DFT results

crystal & symmetry & case & functional & remark & ionization potential [eV] & experiment \\
\hline
Sb₂Te₃ & #166 & sheet, 3 layers & RPBE+D3 & - & 4.46 & - \\
ordered InP₀.₆Sb₀.₄(100) surface & #119 & 6.5 Å film & PBE+D3 & - & 4.50 & - \\
ordered GaSe₀.₅S₀.₅ & #164 & sheet, 1 layer & PBE+D3(BJ) & doubtful & 6.21 & - \\
Cd₂HgS₂Se(11-20) surface & #156 & 4.3 Å film & DFT-PBE & - & 5.79 & - \\
potassium sodium telluride KNaTe & #62 & (001) slab, 18.5 Å film & rev-vdW-DF2 & - & 3.71 & - \\
GeSiO4 & C2221 & (110) surface, 10.2 Å film & HSE06@PBE & - & 9.71 & - \\
SnS2 & - & sheet & DFT-PBEsol & - & 6.81 & - \\
Ge₂Sb₂Se₅ & #164 & sheet, 2 layers & HSE06@PBE & - & 5.10 & - \\
silver copper aluminum oxide AgCuAl₂O₄ & #187 & (11-20) slab, 5.8 Å film & PBE+D4 & - & 4.79 & - \\
ordered Sn₀.₅Ge₀.₅O₂(001) surface & #88 & 8.0 Å film & DFT-PBE & - & 7.75 & - \\
CaV2O6 & C2/m & (110) surface, 6.8 Å film & DFT-PBE & - & 7.52 & - \\
Bi₂SbAsSe₃Te₃ & - & sheet & WC & doubtful & 5.46 & - \\
zinc-blende SiGe & F-43m & (110) surface, 9.8 Å film, hydrogen-capped & HSE06@PBE & - & 4.83 & - \\
Al₂CS(11-20) surface & #160 & 13.8 Å film & r²SCAN+D3(BJ) & - & 4.87 & - \\
alpha-ZrNI & #59 & sheet, 1 layer & r²SCAN+D3(BJ) & - & 6.19 & - \\
Al2Ga4Se3S3 & - & sheet & DFT-PBE & doubtful & 5.98 & - \\
Ga₃As₂Sb(010) surface & #44 & 18.6 Å film & DFT-r2SCAN & - & 4.74 & - \\
A-Gd₂O₃(0001) surface & - & 5.8 Å film & DFT-PBEsol & - & 5.86 & - \\
CdCl2 & R-3m & sheet, 3 layers & r²SCAN+D3(BJ) & - & 8.33 & - \\
γ-Y2Si2O7 & P21/c & (010) surface, 5.4 Å film & DFT-r2SCAN & - & 6.41 & - \\
copper indium selenide CuInSe₂ & #31 & (100) slab, 8.3 Å film & DFT-PBE & - & 4.93 & CuInSe2 (I-42d): ionisation energy 5.65 eV (single crystal, (011) face, photoelectron spectroscopy) \\
ordered PbS₀.₈Se₀.₂(11-20) surface & #166 & 8.4 Å film & DFT (LDA) & - & 4.69 & - \\
hafnium tin sulfide HfSn₃S₈ & - & sheet & DFT-PBEsol & - & 6.74 & - \\
GeSb2Te4 & - & sheet & DFT-PBE & doubtful & 4.99 & - \\
ordered AlP₀.₅Sb₀.₅(11-20) surface & #156 & 12.3 Å film & DFT-PBEsol & - & 4.83 & - \\
ordered In₀.₂₅Ga₀.₇₅N(010) surface & #8 & 6.5 Å film & optB86b-vdW & - & 5.83 & - \\
ordered Cd₀.₅Zn₀.₅Te(100) surface & #31 & 9.0 Å film & DFT-r2SCAN & - & 5.65 & - \\
platinum zirconium tin selenide PtZrSnSe₆ & - & sheet & DFT-PBEsol & - & 5.67 & - \\
CrSBr & #59 & sheet, 1 layer & DFT-HSE06 & - & 7.06 & - \\
SnGeSSe & Pm & sheet, 1 layer & DFT-HSE06 & doubtful & 4.75 & - \\
ordered Mo₀.₅W₀.₅Te₂ & #12 & sheet, 1 layer & r²SCAN+rVV10 & - & 4.98 & - \\
AlVO4 & I-4m2 & (100) surface, 7.4 Å film & DFT-HSE06 & - & 9.13 & - \\